First-principles data

Formula & Symmetry & System & Functional & Remark & Highest optical phonon frequency at Γ [cm-1] & measured \\
\hline
ordered Hg0.25Cd0.75S0.75Te0.25 & Cm & - & SevenNet-l3i5 (machine-learned potential) & without LO-TO splitting & 252 & - \\
Cd2AsI & P3m1 & under +1.5% shear between [0001] and [1-100] & PBE+D3(BJ) & without LO-TO splitting & 207 & - \\
YSc4N5 & I4/mmm & - & r2SCAN & without LO-TO splitting & 664 & - \\
B2 CuPd & - & - & AM05 & without LO-TO splitting & 233 & - \\
purple plague (AuAl2) & - & - & EAM (force field) & without LO-TO splitting & 191 & - \\
VFeSb & F-43m & constrained to the NbFeSb lattice & r2SCAN & without LO-TO splitting & 243 & - \\
L12 Pd3Au & - & - & r2SCAN & without LO-TO splitting & 199 & - \\
Pb3MgO4 & P4/mmm & - & SevenNet-0 (machine-learned potential) & without LO-TO splitting & 610 & - \\
ordered ZnSe0.5Te0.5 & Pm & - & PET-OMat-S+D3(BJ) (machine-learned potential) & without LO-TO splitting & 218 & - \\
TiTaRu2 & Fm-3m & - & r2SCAN & without LO-TO splitting & 223 & - \\
ordered CdTe0.25S0.75 & P-43m & ε_[111] = +1.6%, uniaxial & PET-MAD-S 1.6+D3(BJ) (machine-learned potential) & without LO-TO splitting & 272 & - \\
rock-salt LaAs & - & (001) biaxial strain, ε = -1% & PBEsol & without LO-TO splitting & 141 & - \\
WCrO6 & P4/mmm & - & MACE-MPA-0 (machine-learned potential) & without LO-TO splitting & 701 & - \\
KBaFe4As4 & C2/m & - & MACE-MPA-0 (machine-learned potential) & without LO-TO splitting & 277 & - \\
ordered Cd0.5Hg0.5Te & P3m1 & pressure: 1 GPa & PW91 & without LO-TO splitting & 146 & - \\
ε-TiH2 & I4/mmm & +1.6% biaxial strain in the (001) plane, other dimensions held & r2SCAN & without LO-TO splitting & 1377 & - \\
PdCo3 & Pm-3m & - & EAM (force field) & without LO-TO splitting & 277 & - \\
Ca2BiTaO6 & P4/mmm & - & BLYP & without LO-TO splitting & 765 & - \\
rock-salt NbC & Fm-3m & - & rev-vdW-DF2 & without LO-TO splitting & 518 & zone-centre TO phonon 17 THz (zone-centre optical mode, TO and LO not distinguished) \\
ordered Cs3Cd0.5Zn0.5Cl5 & I-42m & - & PET-OMat-S (machine-learned potential) & without LO-TO splitting & 273 & - \\
Zn6Se5Te & R3 & - & PET-OMAD-S (machine-learned potential) & without LO-TO splitting & 222 & - \\
WC-type MoP & - & ε_[0001] = -1.6%, uniaxial & SevenNet-0 (machine-learned potential) & without LO-TO splitting & 336 & unstrained MoP (P-6m2): highest zone-centre phonon 409 cm⁻¹ (single crystal, Raman at room temperature) \\
MnPdNi2 & I4/mmm & - & SevenNet-0 (machine-learned potential) & without LO-TO splitting & 225 & - \\
B2 TmMg & Pm-3m & - & PET-OMat-S (machine-learned potential) & without LO-TO splitting & 214 & - \\